DFT results

PET-OMat-S (machine-learned potential) gives LaTiN2 (P4/mmm) a volume per atom of 14.5 Å³ per atom. rVV10 gives PbO (Pnma) a volume per atom of 19.5 Å³ per atom. Experiment gives PbO (P4/nmm) a volume of 19.64 Å³/atom (diffraction). GGA-PBEsol gives BaSr3Zn2 (P4mm) (+1% uniaxial strain along [001]) a volume per atom of 36.7 Å³ per atom. MS0 predicts that LaCuOS (Cmme) has a volume per atom of 18.3 Å³ per atom. Experiment gives LaCuOS (P4/nmm) a volume of 17.00 Å³/atom (diffraction). HISS predicts that TiAgF6 (P-1) has a volume per atom of 16.0 Å³ per atom. Experiment gives TiAgF6 (P-1) a volume of 14.10 Å³/atom (diffraction). GGA-PBEsol gives PbO2 (C2/m) (uniaxial strain ε = +1% along [010]) a volume per atom of 14.8 Å³ per atom. In the lab, unstrained PbO2 (P42/mnm) shows a volume of 13.87 Å³/atom (diffraction). optPBE-vdW gives Sb4Se3 (R-3m) (at 1 GPa) a volume per atom of 28.9 Å³ per atom. LDA predicts that BaSr2O3 (Immm) has a volume per atom of 18.4 Å³ per atom. SCAN gives MgRuRhSi (F-43m) a volume per atom of 12.9 Å³ per atom. r²SCAN gives ordered CsSbSe0.5Te1.5 (P1) a volume per atom of 46.5 Å³ per atom. r2SCAN+rVV10 gives MnRuNiAl (F-43m) (uniaxial strain ε = +2.25% along [001]) a volume per atom of 12.7 Å³ per atom. LDA gives ZrNbMoN3 (P6322) a volume per atom of 10.7 Å³ per atom.